Computed values

r²SCAN run on GePbPt₂Ti₂ [R3m] finished: volume = 19.1 Å³/atom
r²SCAN run on AlBaIn [I4/mmm] (remark: without LO-TO splitting) finished: highest zone-center phonon frequency = 203 cm-1
r²SCAN run on Ge₂Nb₂TaZr [P4mm] finished: volume = 17.8 Å³/atom
r²SCAN run on BaCuMg [P4/nmm] (remark: without LO-TO splitting) finished: highest zone-center phonon frequency = 260 cm-1
optB88-vdW+SOC run on CGa₂Ru₂Y [P4/mmm] finished: computed band gap = 0.00 eV
r²SCAN run on Fe₂MgY₃ [P4/mmm] (remark: doubtful: it relaxed to a cell whose proportions differ from the given one's by over 8%) finished: volume = 23.7 Å³/atom
HSE run on AlBGaP₃ [Imm2] finished: computed smallest direct gap = 1.553 eV
r²SCAN run on AsC₂Nb₃ [P6₃/mmc] finished: computed band gap = 0.00 eV
r²SCAN run on AgSe₂Y [C2/m], -1% biaxial strain in the (010) plane finished: longest distance from Y to its first shell of neighbours = 2.883 Å, strain normal to the (010) plane = 0.690 %
r²SCAN run on orthorhombic lanthanum indate, -0.75% uniaxial strain along [100] finished: energy relative to the unstrained cell = 0.393 meV/atom, uniaxial stress, positive in tension = -1.190 GPa
optB86b-vdW+U run on Ba2VO4 [I4/mmm] finished: net magnetic moment = 0.14 μB/atom
GGA-PBEsol run on SrInO6I [P312] finished: mean electron effective mass = 0.48 m_e
PET-OMat-S (machine-learned potential) run on CuNb₅ [Cmmm] finished: lowest optical phonon at the zone centre (negative if imaginary) = 103.1 cm⁻¹
GGA-PBEsol run on GeIrRuTi [I4̄m2] finished: density of states within about 0.2 eV of the Fermi level = 0.310 states/eV per atom, mean Fermi velocity = 5.881 10⁵ m/s
r²SCAN run on In6AlSb7 [I-4m2] finished: volume = 34.3 Å³/atom
SevenNet-l3i5 (machine-learned potential) run on BaInZn₃ [I4mm] finished: formation energy = -0.26 eV/atom
GGA-PBEsol run on SSe₄Sr₆Te [C2/m] finished: volume = 30.2 Å³/atom
r²SCAN run on AsGa₃InPSb₂ [Pmm2], -3% uniaxial strain along [001], other dimensions held finished: energy relative to the unstrained cell = 7.288 meV/atom, uniaxial stress, positive in tension = -2.978 GPa
LDA run on MgYZn [P6̄2m] finished: density of states within about 0.2 eV of the Fermi level = 0.978 states/eV per atom
r²SCAN run on CaS₄SeZn₄ [R3m] finished: formation energy = -1.14 eV/atom
r²SCAN run on L10 IrV [P4/mmm] finished: density of states within about 0.2 eV of the Fermi level = 1.018 states/eV per atom, mean Fermi velocity = 4.639 10⁵ m/s
r²SCAN run on Cu4Al3GaGe4 [I4mm] finished: density of states within about 0.4 eV of the Fermi level = 0.280 states/eV per atom
WC run on L21 Co₂FeGe, +2.4% uniaxial strain along [110] finished: net magnetic moment = 1.36 μB/atom; vs observed: unstrained Co2FeGe (full-Heusler, Fm-3m): saturation moment per atom 1.435 μB
r²SCAN run on Ga₂In₄NPSb₄ [Pmm2] finished: volume = 27.4 Å³/atom